CePd2Al3In5 in Cm was studied in rVV10 (remark: doubtful: it includes the strain energy of another functional's geometry), where its formation energy equals -0.29 eV per atom. Fe2Co3Ni4 in C2/m was studied in r²SCAN, where its formation energy equals -0.06 eV per atom. Within DFT-LDA, ZnSbI in Cmcm (remark: doubtful: it includes the strain energy of another functional's geometry) is found to have a formation energy of -0.41 eV per atom. ordered Al0.5In0.5SiS3 in P312 was studied in r2SCAN+D3(BJ), where its formation energy equals -0.88 eV per atom. TaNb3N5 in Cm was studied in PET-MAD-S 1.6 (machine-learned potential), where its formation energy equals -1.27 eV per atom. CaVB4 in P6/mmm was studied in vdW-DF-cx (remark: doubtful: it includes the strain energy of another functional's geometry), where its formation energy equals -0.54 eV per atom. Within SevenNet-l3i5+D3(BJ) (machine-learned potential), 9R perovskite BaSiO3 is found to have a formation energy of -2.83 eV per atom. When BaSiO3 (P212121) is measured, the formation enthalpy is -1628 kJ/mol, or -3.375 eV/atom (298 K, calorimetry). Within r²SCAN, Fe5AlSi4 in P4/mmm (remark: doubtful: it includes the strain energy of another functional's geometry) is found to have a formation energy of -0.29 eV per atom.